1. orthorhombic tridymite (silica) (C2221), -0.5% axial strain in the [100] direction: PBE maximum first-shell Si–neighbour separation r_max 1.627 Å
2. ordered Ba0.5Ca0.5ZrO3 (Amm2): PBE volume 15 A^3/atom
3. HfTiC (R3m): PBEsol density of electronic states g(E) within roughly 0.2 eV on either side of the Fermi level 0.577 states/eV per atom, average electron speed at the Fermi level 3.255 10⁵ m/s
4. antimony trisulfide (Sb2S3), 2D slab, in-plane ε_xx = ε_yy = -1%: r2SCAN+D4 valence band maximum below the vacuum level 6.3 eV
5. B2 potassium iodide: r2SCAN average electron effective mass 0.30 m₀ [observed: KI (NaCl structure, Fm-3m): electron mass = 0.398 m_e (band mass, not polaron mass)]
6. Lu4Sb3P (Pm-3m): PET-MAD-S 1.6 (machine-learned potential) polycrystalline P-wave velocity 4.081 km s⁻¹, polycrystalline transverse sound velocity 2.514 km s⁻¹, Θ_D (elastic) 279.3 K
7. manganese silver fluoride Mn2AgF6 (P321): PBE+U largest local spin magnetic moment μ_spin 4.610 Bohr magnetons
8. sphalerite zinc selenide, under biaxial strain of -0.5% in the (001) plane: PBE (remark: doubtful) half-trace of the in-plane stress tensor (compression negative) -0.369 GPa
9. WGeSi (Ibam), -1.2% axial strain in the [010] direction: r2SCAN maximum first-shell Si–neighbour separation r_max 2.696 Å, mean transverse normal strain 0.166 %
10. GaIn2NAs2 (Cm): PET-OMat-S (machine-learned potential) Θ_D (elastic) 285.0 K
11. Zr5TiCr4Ga6 (Amm2): PBE largest local spin magnetic moment μ_spin 1.980 Bohr magnetons
12. calcite-type zinc carbonate, (10-10) in-plane biaxial strain of +3%, no out-of-plane cell relaxation: HSE06@PBE calculated minimum vertical band gap 6.060 eV
13. platinum disulfide (PtS2), 2D slab, in-plane ε_xx = ε_yy = +1.2%: HSE06@PBE calculated minimum vertical band gap 2.610 eV
14. manganese zinc carbide Mn3ZnC (Pm-3m), ferromagnetic: PBE density of electronic states g(E) within roughly 0.4 eV on either side of the Fermi level 0.879 states/eV per atom, spin polarisation near the Fermi level -22.70 %, largest local spin magnetic moment μ_spin 1.916 Bohr magnetons [observed: Mn3ZnC (Pm-3m): ordered moment = 1.3 μB (powder, for Mn, 295 K, neutron diffraction)]
15. Ge8Si7C (Cm), -2.4% axial strain in the [001] direction: GFN1-xTB (tight binding) volume 21 A^3/atom
16. Ti-Co-Al compound Ti4CoAl7 (Imm2): PBE maximum first-shell Ti–neighbour separation r_max 3.025 Å